Simulation summary

1. Ba2LaIrO6 in C2/m, -1% biaxial strain in the (001) plane: DFT (r2SCAN) calculated band gap 0.00 eV
2. Mo4SeTe7 in P3m1: r2SCAN+rVV10 lattice constant a 3.515 Å, lattice constant c 28.13 Å, density 7.479 g/cm³, mean distance to the nearest neighbour 2.694 Å, shortest distance from Te to its first shell of neighbours 2.717 Å, longest distance from Te to its first shell of neighbours 2.726 Å
3. rhombohedral Mg1 Pb1 S1 Se1 in R3m, under uniaxial strain of +2.4% in the [0001] direction, other dimensions fixed: DFT-PBEsol calculated band gap 0.66 eV
4. PtS2F2 in C2/m: hybrid DFT (HSE06) density of states within about 0.2 eV of the Fermi level 0.233 states/eV per atom
5. rhombohedral Ba3 Se4 Zn1 in R-3c, uniaxially strained by -0.8% along [0001]: DFT (r2SCAN) lattice constant a 9.612 Å, lattice constant c 19.56 Å, density 5.050 g/cm³, mean distance to the nearest neighbour 2.854 Å, shortest distance from Ba to its first shell of neighbours 3.349 Å, longest distance from Ba to its first shell of neighbours 3.402 Å
6. monoclinic Al2 As5 Ga2 In3 Sb2 in Cm: DFT-PBEsol calculated band gap 0.00 eV
7. orthorhombic Au2 Sn1 Sr1 Zn1 in F222, F222 configuration: DFT-PBEsol energy of formation -0.52 eV/atom
8. monoclinic C29H23OP in Cc, under 2 GPa: HSE06+D3(BJ) (remark: doubtful: the cell isn't fully relaxed) volume 8.9 Å³/atom; vs measured: C29H23OP (Cc) at ambient pressure: volume 10.57 Å³/atom (273 K, diffraction)
9. tetragonal Cu1 Pd1 Zr2 in P4/mmm: RPA@r2SCAN energy of formation -0.37 eV/atom
10. rhombohedral Ir2 Mg1 Sc4 in R-3m: hybrid DFT (HSE06) density of states within about 0.2 eV of the Fermi level 0.503 states/eV per atom, shear modulus (Hill average) 29.95 GPa, Young's modulus (Hill average) 82.21 GPa, elastic constant C11 146.3 GPa, elastic constant C12 84.89 GPa, elastic constant C13 82.95 GPa
11. monoclinic dibismuth tetroxide in C2/c, ε_biax = +3% in the (100) plane, all other strains zero: DFT (r2SCAN) mean in-plane stress, positive in tension 5.924 GPa
12. orthorhombic Rh1 Sn2 in Pnma: MACE-MPA-0 (machine-learned potential) volume 20.5 Å³/atom; vs measured: Rh1 Sn2 (I4/mcm): volume 19.37 Å³/atom (diffraction)